cubic Co3S4 (cobalt(II,III) sulfide) (Fd-3m)
functional: r²SCAN
volume per atom: 15.1 Å^3/atom
lab value: volume 14.91 Å³/atom (diffraction)

BiCuOSe (P4/nmm)
functional: AM05
volume per atom: 16.9 Å^3/atom

LiMnPO4 (Pnma)
functional: PBE
volume per atom: 11.0 Å^3/atom
lab value: volume 10.81 Å³/atom (diffraction)

orthorhombic Ba2In2Se5 (Pbca)
functional: vdW-DF3-opt2
volume per atom: 30.5 Å^3/atom
lab value: volume 30.57 Å³/atom (diffraction)

rhombohedral NaBO2 (sodium metaborate) (R-3c)
functional: r2SCAN+D3
volume per atom: 10.5 Å^3/atom
lab value: volume 11.08 Å³/atom (diffraction)

BaGa4Se7 (Pc)
functional: r²SCAN
volume per atom: 26.9 Å^3/atom
lab value: volume 26.01 Å³/atom (93 K, diffraction)

cubic BaF2 (Fm-3m)
functional: HSE06
volume per atom: 19.9 Å^3/atom
lab value: volume 19.86 Å³/atom (diffraction)

rock salt scandium(III) nitride (Fm-3m)
functional: AM05
volume per atom: 11.1 Å^3/atom
lab value: volume 11.46 Å³/atom (diffraction)

orthorhombic BaAg2SnS4 (I222)
functional: revPBE+D3
volume per atom: 24.1 Å^3/atom
lab value: volume 24.78 Å³/atom (diffraction)

alpha-disodium tetraborate
functional: r2SCAN+D4
volume per atom: 11.1 Å^3/atom
lab value: volume 11.34 Å³/atom (298 K, diffraction)

YGa (Cmcm)
functional: HSE06
volume per atom: 24.1 Å^3/atom
lab value: volume 23.79 Å³/atom (diffraction)

monoclinic K2Si2O5 (dipotassium disilicate) (Cc)
functional: vdW-DF2
volume per atom: 15.9 Å^3/atom
lab value: volume 15.15 Å³/atom (150 K, diffraction)